Calculated properties

With r²SCAN, we obtain for C1 Ge1 Si6 Sn2 [No. 8] a calculated E_gap of 0.0 eV.
Calculations on Ag1 In1 Mn2 Te4 [No. 121] ((001) plane strained biaxially by +0.75%) with HSE yield a calculated E_gap of 2.0 eV.
With r²SCAN, we obtain for CaAuLi [Imm2] (at 3 GPa) (remark: without LO-TO splitting) a maximum zone-center phonon frequency (no LO-TO splitting) of 393 cm-1.
Calculations on Ba1 S1 Se3 Sr5 Te2 [No. 8] (uniaxial ε_[100] = -2.4%, ε⊥ = 0) with GGA-PBEsol (remark: without LO-TO splitting) yield a maximum zone-center phonon frequency (no LO-TO splitting) of 190 cm-1.
Calculations on wolframite nickel tungstate ((010) plane strained biaxially by -0.75%) with HSE (remark: not the ground state) yield an a-axis lattice constant of 4.580 Å, a b lattice parameter of 5.715 Å, a lattice constant c of 4.866 Å, a ρ of 7.993 g/cm³, a ⟨dNN⟩ of 1.862 Å and a minimum first-shell distance around Ni of 2.032 Å. Experiment gives NiWO4 (P2/c) a = 4.6, b = 5.666, c = 4.912 Å (powder X-ray diffraction, on the paper's own axes).
Calculations on Ca2HgI4 [R-3m] with optB86b-vdW yield an E_f of -1.7 eV atom⁻¹.
Calculations on Ru2Cu [P-6m2] with r²SCAN (remark: without LO-TO splitting) yield a maximum zone-center phonon frequency (no LO-TO splitting) of 281 cm-1.
With HSE, we obtain for Ga4BAs5 [I-4m2] (on the lattice of Ga4BP5) a calculated min. direct gap of 1.017 eV.
With r2SCAN+rVV10, we obtain for Br2 C1 Y2 [No. 166] (under +2.4% shear between [11-20] and [0001]) an energy relative to the unstrained structure of 0.432 meV per atom and a shear component of the stress tensor of 0.243 GPa.
With MN12-SX, we obtain for Ge1 Y1 Zn2 [No. 123] (ε_biax = +2.4% in the (001) plane, all other strains zero) a DOS within ~0.2 eV of EF of 0.275 states/eV per atom and a mean Fermi speed of 10.28 10⁵ m/s.
With PET-OMat-S (machine-learned potential), we obtain for C2 Ta2 Ti1 W1 [No. 6] an E_f of -0.6 eV atom⁻¹.
Calculations on Ce2 N2 S1 [No. 164] with PET-OMat-S (machine-learned potential) yield a Hill shear modulus of 57.09 GPa, an E_VRH of 145.9 GPa, a C11 of 184.7 GPa, a C12 of 85.13 GPa, a C13 of 68.99 GPa and a C33 of 173.8 GPa.
With PET-OMat-S (machine-learned potential), we obtain for Pt2GaSi [P4/mmm] a wavenumber of the lowest-lying optical phonon at the Brillouin zone centre (negative if imaginary) of 22.44 cm-1.
Calculations on B2 CoFe ((110) plane strained biaxially by -1.2%) with r2SCAN+rVV10 yield a DOS within ~0.2 eV of EF of 0.362 states/eV per atom, a mean Fermi speed of 6.407 10⁵ m/s, a spin polarization near the Fermi level of -29.29 %, a maximum local spin moment of 3.067 Bohr magnetons, an energy relative to the unstrained structure of 4.532 meV per atom and a half-trace of the in-plane stress tensor (compression negative) of -5.563 GPa. As measured, unstrained CoFe (ordered CsCl type, Pm-3m) has an ordered moment of 3.05 μB (for Fe, approximate).
With HSE, we obtain for Ag2 Ba2 S2 Se3 Te1 Y2 [No. 8] a calculated E_gap of 1.7 eV.
With GGA-PBEsol, we obtain for Al4 Ga1 In1 N3 P3 [No. 8] an incompressibility of 118 GPa.
Calculations on Ni2 O7 P1 V1 [No. 8] with OFR2 yield a magnetization M of 0.4 Bohr magnetons per atom.
Calculations on Hf1 Mg3 Ni6 Zr2 [No. 71] with HSE yield a calculated E_gap of 0.0 eV.
With r²SCAN, we obtain for Ru3Ir [Pmm2] (on the lattice of Ru3Ni) an electron-phonon resistivity at 300 K of 6 μΩ-cm.
With GGA-PBEsol, we obtain for Hf1 N4 Nb3 [No. 25] an incompressibility of 323 GPa.
Calculations on Hf4Ge4Se3S [I4mm] with HSE yield a ΔE_mix vs. P4/nmm HfGeSe and P4/nmm HfGeS of 9.463 meV per atom.
With r2SCAN+rVV10, we obtain for B1 P2 Ti6 [No. 189] a DOS within ~0.2 eV of EF of 0.327 states/eV per atom.
Calculations on Cs2 H9 Mg3 Rb1 [No. 166] (uniaxial [11-20] strain of -2%) with HSE (remark: without LO-TO splitting) yield a maximum zone-center phonon frequency (no LO-TO splitting) of 1274 cm-1.
With GGA-PBEsol, we obtain for Ca1 O6 Zn5 [No. 21] a hole effective mass mh* harmonically averaged over directions of 0.929 mₑ, a Hill shear modulus of 32.01 GPa, an E_VRH of 88.78 GPa, an isotropic Poisson ratio (VRH) of 0.387 and a longitudinal acoustic velocity (polycrystalline average) of 5.819 km s⁻¹.